Calculated properties

## Pt5Bi8I3 (C2/m)
r2SCAN+rVV10 results
theoretical density: 11.02 g cm⁻³
energy relative to the most stable decomposition products: 28 meV per atom
cohesive energy: 3.76 eV atom⁻¹
DOS at E$_{F}$: 0.24 per eV per atom

## LaScH6 (R-3)
r2SCANh results
ΔE$_{f}$: -0.52 eV atom⁻¹

## rhombohedral Hg$_{9}$(BO$_{3}$)$_{2}$ (R$\bar{3}$, No. 148)
DFT (PBEsol) results
theoretical density: 9.05 g cm⁻³

## SrPtP2 (Cmcm)
DFT (r2SCAN) results
magnetic moment: 0.00 μB per atom

## BaTb2MgO5 (I4/mcm)
DFT (r2SCAN) results
theoretical density: 7.53 g cm⁻³
energy relative to the most stable decomposition products: 66 meV per atom

## orthorhombic NaMgPO$_{4}$ (Pca2$_{1}$, No. 29)
r2SCAN+rVV10 results
lowest zone-center optical phonon frequency: 39 cm-1
maximum zone-center phonon frequency with LO-TO splitting: 1144 cm-1

## tetragonal Pd$_{5}$InGe (I4mm, No. 107)
DFT (r2SCAN) results
ΔE$_{f}$: -0.48 eV atom⁻¹

## Ta2BSe2 (P-3m1)
optB86b-vdW results
magnetic moment: 0.00 μB per atom

## ThGeO4 (I41/a)
DFT (r2SCAN) results
electron effective mass for density of states calculations: 0.71 mₑ
m*$_{e}$ along the lightest axis: 0.69 mₑ
maximum directional electron effective mass: 0.79 mₑ
vertical energy gap from the conduction band edge to the next band up: 0.90 eV
hole DOS mass: 9.23 mₑ
minimum eigenvalue of the hole effective-mass tensor: 2.75 mₑ

## tetragonal Li$_{4}$UO$_{5}$ (I4/m, No. 87)
PET-OMat, Reuss's bound at 300 K, on a structure that the potential relaxed and DFT didn't results
Reuss bulk modulus at 300 K from a machine-learning interatomic potential: 64.6 GPa

## tetragonal Sr$_{2}$MgO$_{2}$Cl$_{2}$ (I4/mmm, No. 139)
r2SCAN+rVV10, averaged at 300 K results
mean hole effective mass m$_{h}$*: 1.81 mₑ

## NbS2I2 (C2/m)
r2SCAN+D4 results
magnetic moment: 0.00 μB per atom

## CsCl-type LiPd
anisotropic Eliashberg theory in PBEsol results
critical temperature within the anisotropic Migdal–Eliashberg formalism: 0.0 K

## rhombohedral CaPbTi$_{2}$O$_{6}$ (R3, No. 146)
r2SCAN+rVV10 results
theoretical density: 6.18 g cm⁻³
energy relative to the most stable decomposition products: 28 meV per atom
cohesive energy: 6.25 eV atom⁻¹

## monoclinic Li$_{3}$BiZn$_{2}$O$_{6}$ (C2/m, No. 12)
hybrid DFT (HSE06) results
calculated VBM–CBM gap: 3.11 eV

## orthorhombic RbLu$_{2}$F$_{7}$ (Cmmm, No. 65)
DFT (r2SCAN) results
magnetic moment: 0.00 μB per atom

## tetragonal TiCrH$_{4}$ (P4/mmm, No. 123)
DFT (r2SCAN) results
average volume per atom: 7.0 Å3/atom

## rhombohedral AuScO$_{2}$ (R$\bar{3}$m, No. 166)
r2SCAN+rVV10 results
magnetic moment: 0.00 μB per atom

## hexagonal LaCuCd (P$\bar{6}$2m, No. 189)
DFT (PBEsol) results
magnetic moment: 0.00 μB per atom

## trigonal Na$_{6}$SnSb (P3m1, No. 156)
DFT (r2SCAN) results
calculated VBM–CBM gap: 0.00 eV

## RbSn2(PO4)3 (R-3)
DFT (r2SCAN) results
ΔE$_{f}$: -2.29 eV atom⁻¹

## hexagonal RbAu$_{2}$ (P6/mmm, No. 191)
r2SCAN+rVV10 results
magnetic moment: 0.00 μB per atom

## monoclinic K$_{3}$Na$_{3}$As$_{2}$ (P2$_{1}$/m, No. 11), temperature: 300
Boltzmann equation in PET-MAD, on a structure that the potential relaxed and DFT didn't results
isotropic average of the lattice thermal conductivity κ$_{l}$ at 300 K from MLP-based BTE calculations: 0.64 W/(m K)
BTE-calculated κ$_{latt}$ in the direction of easiest heat flow at 300 K (ML interatomic potential): 0.74 W/(m K)
κ$_{L}$ along the lowest-κ direction at 300 K (MLIP, BTE): 0.56 W/(m K)
MLIP-based Boltzmann-transport lattice thermal conductivity anisotropy (highest/lowest direction) at 300 K: 1.31
orientation-averaged phonon thermal conductivity at 300 K excluding phonon-isotope scattering (BTE with MLIP force constants): 0.64 W/(m K)
mode-averaged relative phonon linewidth ⟨Γ/ω⟩ (MLFF + BTE, 300 K): 6.5 %

## alumotantite (AlTaO$_{4}$)
hybrid DFT (HSE06) results
remark: without LO-TO splitting
highest-frequency Γ mode without LO–TO splitting: 879 cm-1

## rock-salt CdS (Fm-3m)
a calculation of effective masses (r2SCAN on HSE06+D3's structure, without spin-orbit coupling) results
mean hole effective mass m$_{h}$*: 0.49 mₑ
electron effective mass for density of states calculations: 0.52 mₑ
m*$_{e}$ along the lightest axis: 0.24 mₑ
maximum directional electron effective mass: 0.24 mₑ
vertical energy gap from the conduction band edge to the next band up: 5.00 eV
hole DOS mass: 9.14 mₑ
measured: CdS (P63mc): hole mass 0.8 m_e (300 K), electron mass 0.2 m_e (at Γ)

## orthorhombic InCsSBr₂ (Pnma, No. 62)
an optimally tuned hybrid (PBE-based) results
short-range HFX fraction α$_{SR}$ (tuned): 29.6 %
mean-square spread of the Wannier orbital chosen for optimal tuning: 2.12 Å²

## tetragonal RaAg$_{2}$ (I4$_{1}$/amd, No. 141)
DFT (r2SCAN) results
magnetic moment: 0.00 μB per atom

## monoclinic CoSiP$_{3}$ (P2$_{1}$, No. 4)
DFT (r2SCAN) results
static dielectric constant κ: 23.5

## nepheline (NaAlSiO$_{4}$), nonmagnetic calculation
r2SCAN+rVV10 results
average volume per atom: 12.3 Å3/atom
measured: NaAlSiO4 (P63): volume 13.09 Å³/atom (diffraction)

## tetragonal Mg$_{2}$Hg$_{2}$In (I4mm, No. 107)
DFT (r2SCAN) results
average volume per atom: 21.9 Å3/atom

## TlCa2SbTe4 (Cmmm)
hybrid DFT (HSE06) results
calculated VBM–CBM gap: 0.73 eV

## cubic TiTc$_{2}$Ge (Fm$\bar{3}$m, No. 225)
DFT (r2SCAN) results
maximum on-site magnetic moment: 0.11 Bohr magnetons
μ$_{0M}$: 0.04 T
magnitude of the spin polarisation P at the Fermi energy: 5 %